## dicopper tin trisulfide in Cc, #9
GGA-PBEsol results
atomic volume: 20 Å³ per atom
experiment: volume = 20.11 Å³/atom (diffraction)

## Pb4SnS3Te2 in I4mm, #107
GGA-PBE results
atomic volume: 30 Å³ per atom

## Pb3Zn2S3Se2 in R3m, #160
PET-OMat-S (machine-learned potential) results
lowest zone-center optical phonon frequency (negative if imaginary): -37.17 cm-1

## Cd4ZnTe5 in Imm2, #44, -2% biaxial strain in the (001) plane
r²SCAN results
cell parameter a: 4.473 angstrom
lattice parameter b: 22.43 angstrom
length of lattice vector c: 6.638 angstrom
theoretical density: 5.749 g/cc
average nearest-neighbor distance: 2.751 angstrom
minimum distance from Te to its nearest neighbors: 2.644 angstrom

## YNi2P2 in I4/mmm
LAK results
density of states within about 0.2 eV of the Fermi energy: 0.301 states/eV per atom

## InGaAl2P4 in R3m, #160, -0.75% uniaxial strain along [0001]
PET-OMat-S+D3(BJ) (machine-learned potential) results
total energy per atom referenced to zero strain: 0.579 meV atom⁻¹
applied uniaxial stress (σ > 0 for tension): -1.101 GPa

## Ga2AlP3 in Cmc2_1, #36, +0.8% biaxial strain in the (100) plane
GFN1-xTB (tight binding) results
atomic volume: 22 Å³ per atom

## RuAg in R-3m
GGA-PBEsol results
density of states within about 0.2 eV of the Fermi energy: 1.288 states/eV per atom
mean carrier speed at the Fermi energy: 3.731 10⁵ m/s
maximum spin magnetic moment on a single atom: 0.000 μ_B

## Mn2Co in Fmmm, #69
GGA-PBEsol results
density of states within about 0.2 eV of the Fermi energy: 1.887 states/eV per atom
mean carrier speed at the Fermi energy: 2.138 10⁵ m/s
degree of spin polarisation around E_F: 12.13 %
maximum spin magnetic moment on a single atom: 1.643 μ_B

## Cs2Ba2Cl3Br3 in Pmm2, #25
MS2 results
conduction-band effective mass: 0.47 mₑ

## zinc metasilicate in R32, #155, +1% biaxial strain in the (0001) plane
GGA-PBEsol results
total energy per atom referenced to zero strain: 2.599 meV atom⁻¹
direction-averaged in-plane stress σ_ip (positive for tension): 5.030 GPa

## Ba2LaTaO6 in Pmm2
GGA-PBEsol results
theoretical electronic band gap: 2.9 eV

## Sc2GaAlO6 in Cm, #8, -0.5% uniaxial strain along [100]
GGA-PBEsol results
longest O bond length in the first coordination shell: 2.261 angstrom
mean ε_trans: 0.085 %

## CaRhO3 in Cmcm
r²SCAN results
atomic volume: 11 Å³ per atom

## HfSiC2 in P6_3mc, #186
PET-OMAD-S (machine-learned potential) results
atomic volume: 13 Å³ per atom

## Zn2SnS3 in P-3m1
GGA-PBEsol results
elastic stiffness coefficient c33: 130.5 GPa
elastic stiffness coefficient c44: 40.04 GPa
ν_VRH: 0.317
polycrystalline P-wave velocity: 4.933 km s⁻¹
aggregate shear-wave velocity V_S: 2.551 km s⁻¹
Debye temperature Θ_D from the average sound velocity: 323.4 K

## InGaN2 in P-4m2, #115
PET-OMat-S (machine-learned potential) results
atomic volume: 14 Å³ per atom

## Al4As3Sb in Cm, #8, +3% biaxial strain in the (010) plane
GGA-PBEsol results
remark: doubtful
⟨ε_∞⟩: 10.90
long-wavelength index of refraction (isotropic average): 3.302

## Mg5CuO6 in P2/m, #10
MACE-MPA-0 (machine-learned potential) results
ΔE_f: -2.4 eV/atom

## TaNbV2O10 in Pm, #6
WC results
harmonic mean of the directional hole effective masses: 3.958 mₑ

## cubic barium zirconate, +3% biaxial strain in the (001) plane
HSE06@PBE results
theoretical E_g^dir: 5.008 eV
experiment: unstrained BaZrO3 (cubic perovskite, Pm-3m): smallest direct gap = 5.3 eV (Γ-Γ)

## GeSi3 in P3m1, #156, +2.4% biaxial strain in the (0001) plane
GLLB-SC results
conduction-band effective mass: 0.29 mₑ

## TiSn2S3Se3, isolated sheet, -0.5% uniaxial strain along a shortest lattice vector
GGA-PBEsol results
remark: doubtful
WF: 5.9 eV

## Zn4SnSiO8 in I-4, #82
r²SCAN results
remark: doubtful
harmonic mean of the directional hole effective masses: 3.196 mₑ

## W12TaMo in P-1, #2
revTPSS results
theoretical electronic band gap: 0.0 eV

## Sn3GeC2 in Imm2, #44
GGA-PBE results
atomic volume: 22 Å³ per atom

## HfTi3O8 in P-4m2
PBE+rVV10L results
theoretical electronic band gap: 2.1 eV

## PdSeS in P21/c
rev-vdW-DF2 results
ΔE_f: -0.3 eV/atom

## α-titanium nitride bromide, -3% uniaxial strain along [001]
HSE06 results
theoretical electronic band gap: 1.6 eV

## IrAl2 in P4/mmm, #123
MACE-MPA-0 (machine-learned potential) results
remark: without LO-TO splitting
top zone-centre optical mode: 362 cm-1

## yttrium niobate in Cmmm, #65, at 1.5 GPa
LDA results
atomic volume: 13 Å³ per atom
experiment: YNbO4 (C2/c) at ambient pressure: volume = 12.22 Å³/atom (diffraction)

## cubic rubidium hexafluoromanganate(IV), -0.8% biaxial strain in the (111) plane
optB88-vdW+U results
magnetic moment: 0.3 μ_B/atom